| crystal | space group | lab value | functional | atomic volume [Å^3/atom] |
|---|---|---|---|---|
| Pb5Ge3O11 | P3 | volume = 16.76 Å³/atom (diffraction) | HSE06+D3 | 16.7 |
| Mg10Si3O14(OH)4 | Pnn2, no. 34 | volume = 8.94 Å³/atom (diffraction) | PBE+D3 | 8.9 |
| B32 LiIn | - | volume = 19.53 Å³/atom (diffraction) | optB86b-vdW | 20.0 |
| BaMn2As2 | I4/mmm, no. 139 | - | r2SCAN+D4 | 23.1 |
| orthorhombic Cr7C3 | - | volume = 9.63 Å³/atom (diffraction) | AM05 | 9.1 |
| Li2MoO3(TeO3) | P21/c | volume = 12.17 Å³/atom (293 K, diffraction) | DFT-LDA | 11.4 |
| claudetite (As2O3) | P21/c, no. 14 | volume = 16.56 Å³/atom (diffraction) | DFT (PBE) | 19.0 |
| SeO2 | P42/mbc | volume = 14.65 Å³/atom (173 K, diffraction) | DFT-LDA | 13.5 |
| C15 ScAl2 | - | - | revTPSS | 17.9 |
| skutterudite IrAs3 | - | volume = 18.97 Å³/atom (diffraction) | PBE0 | 19.0 |
| NaSmP2S6 | P21/c, no. 14 | volume = 21.80 Å³/atom (diffraction) | RPBE | 24.8 |
| Ru3Sn7 | Im-3m, no. 229 | volume = 20.46 Å³/atom (293 K, diffraction) | optB86b-vdW | 20.8 |
| neighborite (NaMgF3) | - | volume = 11.28 Å³/atom (diffraction) | rVV10 | 11.4 |
| inverse spinel CuFe2O4 | Imma, no. 74 | - | DFT (r2SCAN) | 10.5 |
| rhombohedral B4C | - | - | MACE-MPA-0 (a learned potential that was trained on PBE), at its own relaxed structure and not DFT's | 7.4 |
| NaInSe2 | R-3m | volume = 23.79 Å³/atom (diffraction) | r2SCAN+D4 | 23.8 |
| KBaB5O9 | P21/c, no. 14 | volume = 12.29 Å³/atom (296 K, diffraction) | DFT (PBE) | 13.0 |
| BiO(IO3) | Pca21, no. 29 | volume = 14.96 Å³/atom (296 K, diffraction) | r2SCANh | 15.0 |
| rock-salt RbI | Fm-3m, no. 225 | volume = 49.21 Å³/atom (diffraction) | r2SCANh | 50.7 |
| orthorhombic perovskite ScAlO3 | - | volume = 9.30 Å³/atom (283 K, diffraction) | B3LYP | 9.4 |
| Ca2CuO3 | Immm | volume = 12.56 Å³/atom (diffraction) | r2SCAN0 | 12.3 |
| β-Ge3N4 | P63/m, no. 176 | - | rVV10 | 12.9 |
| 1T-TiSe2 | - | volume = 21.60 Å³/atom (diffraction) | AM05 | 22.0 |
| NaH3Se2O6 | P21/c, no. 14 | - | DFT (r2SCAN) | 11.9 |